## CsVBr₃ in No. 194
PBE results
density: 4.24 g/cm³
energy above competing phases: -43 meV/atom
cohesive energy: 3.34 eV/atom

## MgCr₂O₇ in No. 80
PBE results
volume: 36.6 Å³ per atom

## Na₅AuO₃ in No. 66
r2SCAN results
magnetic moment: 0.00 μB per atom

## RbInS₂ in No. 140
HSE06 results
calculated band gap: 3.25 eV

## TiICl2 in P-1
r2SCAN+U results
magnetic moment: 0.00 μB per atom

## alpha-PbF₂ in No. 62
r2SCAN results
density: 8.50 g/cm³
cohesive energy: 4.08 eV/atom
measured: density = 8.24 g/cm³ (α, orthorhombic), cohesive energy = 244.2 kcal/mol (PbCl2 type)

## luzonite Cu₃AsS₄
HSE06 results
volume: 18.5 Å³ per atom
measured: Cu3AsS4 (Pmn21): volume = 18.37 Å³/atom (diffraction)

## HoAu₄ in No. 11
PBE results
volume: 19.5 Å³ per atom
measured: HoAu4 (I4/m): volume = 18.48 Å³/atom (diffraction)

## NiMn₂Cr₂Se₆ in No. 164
r2SCAN+rVV10 results
remark: the magnetic order is undecided
magnetic moment: 1.27 μB per atom

## LiCaYF₆ in No. 143
r2SCAN, quasi-harmonic to first order results
mean linear thermal expansion at 300 K by r2SCAN: 26.2 10⁻⁶/K
mean Grüneisen parameter at 300 K by r2SCAN: 2.04
thermal pressure coefficient at 300 K by r2SCAN: 6.35 MPa/K

## TlMnO₃ in No. 62
r2SCAN results
density: 9.06 g/cm³
cohesive energy: 4.19 eV/atom
states at Fermi level: 0.157 per eV per atom

## ThB₁₂ in No. 225
r2SCAN results
density: 5.48 g/cm³
energy above competing phases: 27 meV/atom
cohesive energy: 6.43 eV/atom
states at Fermi level: 0.12 per eV per atom

## BaCu₃P₃ in No. 223
r2SCAN results
volume: 18.9 Å³ per atom

## BaSrOTe in No. 129
r2SCAN+rVV10 results
formation energy: -2.53 eV per atom

## NiCrO₄ in No. 63
r2SCAN+U results
spin polarisation of a current along its best direction: 0.0 %
largest altermagnetic splitting: 0.00 eV
mean altermagnetic splitting: 0.000 eV
lead of the best altermagnetic order over the best other: -0.4 meV per magnetic atom

## TaAuAl in No. 91
r2SCAN results
bulk modulus: 190 GPa

## Lu₂O₂(SO₄) in No. 15
r2SCAN+rVV10 results
density: 7.97 g/cm³
energy above competing phases: -49 meV/atom
cohesive energy: 6.22 eV/atom

## NaV2HTe2 in P4/mmm
r2SCAN+rVV10 results
formation energy: -0.64 eV per atom

## I-Cu₂WSe₄
a Pourbaix diagram (r2SCAN+rVV10, with tabulated energies of ions and oxides) results
largest share of its atoms other than O and H that dissolve or leave as gas at pH 1 from −0.7 to 0.7 V: 86 %
volume of the solids with oxygen that it turns into where it is least stable at pH 1 from −0.7 to 0.7 V, over its own: 0.3
largest driving force to decompose in water at pH 1 from −0.7 to 0.7 V: 0.69 eV per atom

## Ba₅In₄Te₄S₇ in No. 44
HSE06 results
calculated band gap: 2.00 eV
measured: band gap = 2.13 eV (optical absorption edge)

## PtIn₆Ga₂O₈ in No. 225
PBE results
magnetic moment: 0.00 μB per atom

## Li₃Cu₂O₄ in No. 12
r2SCANh results
volume: 9.5 Å³ per atom
measured: volume = 9.74 Å³/atom (diffraction)

## Li₂CrN₂ in No. 14
r2SCAN results
volume: 10.2 Å³ per atom

## Co2ZrAl in Fm-3m
PBE results
volume: 14.0 Å³ per atom